First-principles data

Compound, Symmetry, Case, experiment, Method, Volume [Å³/atom]
Ag₂PbPI, P3m1, -, -, LDA, 24.7
CaFeF₄, I4/mcm, +1.2% biaxial strain parallel to (001), -, PBEsol, 12.8
rock-salt ZrC, Fm-3m, -, "volume 12.98 Å³/atom (298 K, diffraction)", LDA, 12.4
tantalum monoboride, Fm3̄m, -, TaB (Cmcm): volume 11.21 Å³/atom (diffraction), PBEsol, 11.9
CaCo3Sn4O12, Im-3, -, -, PBE+U, 11.9
Pt, Fm-3m, -0.8% biaxial strain in the (001) plane, unstrained Pt (Fm-3m): volume 15.08 Å³/atom (diffraction), MEAM (force field), 15.0
PdNiGeSi, Pmn2₁, +0.5% biaxial strain parallel to (100), -, PET-OMat-S (machine-learned potential), 14.4
PtCoOSe, R3m, -3% uniaxial strain along [11-20], -, CHGNet 0.3.0 (machine-learned potential), 14.7
Cs2LiInBr6, Fm-3m, at 1.5 GPa, -, PET-OMat-S (machine-learned potential), 31.8
B₃NAs₂, Imm2, -, -, PBEsol, 10.7
chalcopyrite copper gallium telluride, I4̄2d, -, -, PBE, 28.3
Ni₂AlSb, P4mm, -1.5% biaxial strain parallel to (100), -, PBE, 14.9
In₃GaP₃As, Pmm2, -1.2% biaxial strain parallel to (001), -, PET-OMat-S+D3(BJ) (machine-learned potential), 24.5
PtAuSn₈, C222, -2.4% biaxial strain parallel to (010), -, PET-OMAD-S (machine-learned potential), 23.5
Ba₄V₃O₁₀, Fmm2, -, -, PBE+U, 14.1
KScNb2O6, P4/mmm, -, -, PBEsol, 12.7